Simulation summary

At the PBEsol level, MgLa3Y2 [P4/mmm, tetragonal] (-0.75% uniaxial strain parallel to [110]) shows a mean transverse strain of 0.268 %. According to PBEsol, MoRu3 [Pmm2, orthorhombic] has a density of states within about 0.2 eV of the Fermi level of 0.907 states/eV per atom, a mean Fermi velocity of 4.514 10⁵ m/s, a Drude plasma energy (mean over directions) of 6.808 eV, a resistivity times mean free path, ρλ (mean over directions) of 5.787 10⁻¹⁶ Ω m² and an energy relative to the P63/mmc structure of 36.16 meV/atom. According to LDA, sodium metaaluminate [P6_3/mmc, hexagonal] (with the lattice vectors of AgAlO2) has a mean electron mass of 0.36 electron masses. At the LDA level, Li2SiN2 [I4/mmm, tetragonal] shows a hole mass (harmonic mean over directions) of 1.254 m_e. According to MS-B86bl, ScCoAl2 [P4/mmm, tetragonal] (remark: doubtful: the cell and its end members may not have kept one structure) has an energy of mixing from ScAl and CoAl in the Pm-3m structure of 244.8 meV/atom. According to MS-B86bl, ZrSc3In2Al2 [I4mm, tetragonal] has a density of states within about 0.4 eV of the Fermi level of 0.795 states/eV per atom and an energy of mixing from Zr2InAl and Sc2InAl in the P4/mmm structure of 14.18 meV/atom. At the PET-OMat-S+D3(BJ) (machine-learned potential) level, BaSr2CaSe4 [Cmmm, orthorhombic] shows an energy of formation of -2.08 eV per atom. According to r²SCAN, Sc3Ga2N5 [C2/m, monoclinic] has an energy of formation of -1.34 eV per atom. At the SevenNet-l3i5 (machine-learned potential) level, MgZrPd2 [P4/mmm, tetragonal] shows a shear modulus (Hill average) of 15.04 GPa, a Young's modulus (Hill average) of 42.91 GPa, an elastic constant C11 of 96.66 GPa, an elastic constant C12 of 90.52 GPa, an elastic constant C13 of 107.5 GPa and an elastic constant C33 of 153.8 GPa. At the HSE06 level, Zn3Zr2TiN6 [C2/m] shows a computed band gap of 1.98 eV. According to HSE06, Ti3AlC [Pm-3m] has a lowest optical phonon at the zone centre (negative if imaginary) of 217.7 cm⁻¹. At the PBEsol level, rocksaline MgMoN2 shows an energy of formation of -1.04 eV per atom. At the PBEsol level, copper(I) tetracyanoborate [P-43m, cubic] ((001)-plane biaxial strain: -1.6%) shows an energy relative to the unstrained cell of 0.663 meV/atom and a mean in-plane stress, positive in tension of -0.423 GPa. According to PBEsol, magnesium cyanamide [R-3m, rhombohedral] ((0001)-plane biaxial strain: +1.5%) has a volume of 11.1 Å³ per atom. According to N12-SX, Ti2TaWC4 [P2/m, monoclinic] has a computed band gap of 0.00 eV. At the HSE06 level, BSi2P [I-42d] (remark: without LO-TO splitting) shows a top optical phonon of 780 cm⁻¹. According to mBEEF, Be4SeTe3 [P-4m2] (at 2 GPa) has a volume of 20.4 Å³ per atom. At the HSE06 level, PbMg4SeTe4 [I4/mmm, tetragonal] (under 6 GPa pressure) shows a computed band gap of 0.82 eV. At the LDA (VWN) level, Ba2BiNbO6 [C2/m, monoclinic] shows a computed band gap of 2.06 eV. Experiment gives Ba2BiNbO6 (double perovskite, R-3) a band gap of 2.8 eV (film, 300 K, UV-vis-NIR absorption). According to r²SCAN+rVV10, ZnCdAs2P2 [P1, triclinic] has an energy of mixing from CdAsP and ZnAsP in the I212121 structure of -3.974 meV/atom. At the r²SCAN level, K2Tl3InBr6 [C2] (+0.5% biaxial strain in the (001) plane) shows a lowest optical phonon at the zone centre (negative if imaginary) of 16.26 cm⁻¹, a mean electronic relative permittivity of 3.873 and a long-wavelength refractive index (mean over directions) of 1.968. According to r²SCAN, B2S3 [Cmc21] has a volume of 14.4 Å³ per atom. In experiments on B2S3 (P21/c), the volume is 20.04 Å³/atom (diffraction). According to PET-OMat-S (machine-learned potential), BeCdHg2Te4 [I-4, tetragonal] has a bulk modulus of 38 GPa. According to PBEsol, PtCoO2 [R-3m, rhombohedral] (under +0.75% shear between [0001] and [11-20]) has an electron-phonon coupling constant λ of 0.075 and an electrons' mean free path at 300 K of 55.95 nm.